DFT results

| Formula | Space group | Case | Functional | Result | measured |
|---|---|---|---|---|---|
| AuZn | #166 | - | vdW-DF-cx | cell volume per atom 16.0 Å³ per atom | AuZn (Pm-3m): volume 16.23 Å³/atom (diffraction) |
| ZrTiSi4 | C2/m | -0.5% biaxial strain in the (010) plane | TPSS | density of states within about 0.4 eV of the Fermi energy 0.307 states/eV per atom | - |
| SiGe | P63/mmc | - | PET-OMat-S (machine-learned potential) | cell volume per atom 18.4 Å³ per atom | - |
| TaNbN | P4/nmm | -1% biaxial strain in the (110) plane | DFT (PBEsol) | cell volume per atom 12.7 Å³ per atom | - |